With WC, we obtain for WVC2 (Pmm2, no. 25) a N(E) within ~0.2 eV of EF of 0.749 states/eV per atom and an average band velocity magnitude at EF of 2.963 10⁵ m/s.
With HISS, we obtain for Rb3LuCl6 (R-3) a calculated band gap Eg of 7.12 eV.
With DFT (PBEsol), we obtain for TiW2N3 (Cm) an electron-phonon resistivity at 300 K of 22.3 μΩ-cm.
Calculations on Lu2CS (P63/mmc, no. 194) (same cell size and shape as Sc2CS) with DFT (PBEsol) yield a N(E) within ~0.2 eV of EF of 0.122 states/eV per atom.
Calculations on Ag3TaSe2Te2 (Cmm2) with evGW0@r2SCAN yield a calculated band gap Eg of 2.51 eV.
With DFT (PBEsol), we obtain for YRu2GeSi (I4mm) (remark: without LO-TO splitting) a highest optical phonon frequency at Γ of 402 cm-1.
With optPBE-vdW, we obtain for Rb2AsPS4 (P1) a formation energy from the elements of -0.79 eV per atom.
Calculations on KTaF6 (P42/mcm, no. 132) (same cell size and shape as AgTaF6) with BLYP yield a calculated band gap Eg of 6.56 eV.
Calculations on Mg3ZnO4 (Pm-3m) (at 15 GPa) with HSE06+BSE yield a 589 nm refractive index with excitonic contributions included of 1.830.
Calculations on ordered Mg0.75Cd0.25O (P-43m, no. 215) (same cell size and shape as Mg3ZnO4) with HSE06 hybrid DFT yield a calculated band gap Eg of 3.74 eV.
Calculations on KSr2AsO (P4/mmm) with SevenNet-l3i5+D3(BJ) (machine-learned potential) yield an elastic stiffness coefficient c44 of 17.77 GPa, a Poisson's ratio from the Hill-averaged bulk and shear moduli of 0.253, a longitudinal sound speed in the polycrystalline material of 4.486 km/s, a polycrystalline shear wave velocity of 2.581 km/s and a θD from the mean sound velocity of 292.4 K.
Calculations on elpasolite Cs2KCuF6 (under biaxial strain of -1.6% in the (111) plane) with MACE-MPA-0 (machine-learned potential) yield an energy relative to the unstrained structure of 1.700 meV/atom and a mean biaxial stress (tension positive) of -0.924 GPa.
As measured, unstrained TiSi2 (Fddd) has a volume of 14.14 Å³/atom (diffraction). With AM05, we obtain for C54 TiSi2 (under biaxial strain of -3.6% in the (001) plane) a volume of 12.8 Å³ per atom.
Experiment gives GdNbO4 (C2/c) an optical gap of 4.93 eV (from a fit that allows for excitons, at an unstated temperature, by diffuse reflectance, on a powder). Calculations on GdNbO4 (I41/amd, no. 141) with PBE0 yield a calculated band gap Eg of 6.44 eV.
Calculations on Pb3Zn2S5 (R-3m, no. 166) with r2SCAN meta-GGA yield a crystallographic density Dx of 6.863 g/cm^3, a mean nearest-neighbor separation of 2.746 Å, a unit-cell parameter a of 3.930 Å, a lattice constant c of 49.54 Å and an average nearest-neighbor distance at the 6-coordinate Zn site of 2.624 Å.
Calculations on Ti3ReNi2 (P4/mmm) (+3% uniaxial strain along [100]) with HSE06 hybrid DFT yield a calculated band gap Eg of 0.00 eV.
With r2SCAN meta-GGA, we obtain for ordered K0.75Na0.25CN (Fmm2, no. 42) a volume of 20.8 Å³ per atom.
With r2SCAN meta-GGA, we obtain for HgZn3Se2Te2 (Cm) (remark: without LO-TO splitting) a highest optical phonon frequency at Γ of 209 cm-1.
Calculations on KGdTe2 (R-3m, no. 166) with HSE06 hybrid DFT yield a net magnetization of 1.75 μB/atom.
Calculations on AlBN2 (P3m1, no. 156) (under biaxial strain of -0.5% in the (0001) plane) with PET-MAD-S 1.6 (machine-learned potential) yield a volume of 8.1 Å³ per atom.
With DFT (PBEsol), we obtain for Ga5AlSb6 (P3m1) (remark: doubtful: the gap is so narrow that the bands may be crossed or inverted) a calculated band gap Eg of 0.13 eV.
With TASK, we obtain for CaSnSb2O8 (Cmmm, no. 65) a calculated band gap Eg of 2.41 eV.
With PET-OMat-S (machine-learned potential), we obtain for Mg2LaYNi4Ga4 (C2/m, no. 12) a polycrystalline shear wave velocity of 2.377 km/s and a θD from the mean sound velocity of 304.9 K.
Calculations on Nb5Cr (Cmmm, no. 65) with AM05 yield a N(E) within ~0.2 eV of EF of 1.270 states/eV per atom.